Calculated properties

compound, symmetry, system, method, remark, result, observed
O₆PbSr₂Zr, "P4/mmm, tetragonal", at the lattice parameters of Sr₂TiPbO₆, GGA-PBEsol, -, computed energy gap 1.26 eV, -
dicopper sulfide, "Pn3̄m, cubic", -, r²SCAN, -, V/N 19.7 Å^3/atom, Cu2S (P43212): volume 15.02 Å³/atom (diffraction)
H₄Pt, "I4₁md, tetragonal", "biaxial ε∥ = -1%, (001) plane", GGA-PBEsol, -, softest optical mode frequency at q = 0 (negative if unstable) 121.9 1/cm, -
ScAlN2, P4/mmm, -, GGA-PBEsol, -, isotropic shear modulus μ (Hill approximation) 178.1 GPa; polycrystalline Young's modulus (Hill) 423.3 GPa; elastic constant C11 487.7 GPa; elastic constant C12 63.88 GPa; elastic constant C13 133.1 GPa, -
I₂K₂Na₂O, "I4/mmm, tetragonal", "biaxial ε∥ = +3.6%, (001) plane", HSE06@PBE, -, computed energy gap 2.97 eV, -
Ga2In2AsSb3, Pm, "-3% biaxial strain in the (100) plane, other dimensions held", GGA-PBEsol, -, strain energy Es 23.46 meV/atom; average of the two in-plane principal stresses (tension taken as positive) -4.179 GPa, -
La₂O₆PtSn, "R3̄, rhombohedral", -, MACE-MPA-0 (machine-learned potential), -, formation enthalpy -2.26 eV per atom, -
AsClMg₂, "P3m1, trigonal", "(0001) biaxial strain, ε∥ = +2.4%, ε⊥ = 0", GGA-PBE, -, strain energy Es 7.922 meV/atom; average of the two in-plane principal stresses (tension taken as positive) 2.372 GPa, -
La₂NiO₆Sn, "P2₁/c, monoclinic", ferromagnetic order, GGA-PBE, -, formation enthalpy -2.34 eV per atom, -
cubic perovskite calcium hafnium oxide, "Pm3̄m, cubic", -, GGA-PBE, doubtful, directionally averaged hole effective mass (harmonic mean) 1.269 m_0, -
CuNi, "P6̄m2, hexagonal", -, GGA-PBE, doubtful: it includes the strain energy of another functional's geometry, relative energy E_rel (reference: P4/nmm structure) 12.32 meV/atom, -
Na2Ba6TaBiO12, R-3, -, DFT-LDA, -, V/N 16.4 Å^3/atom, -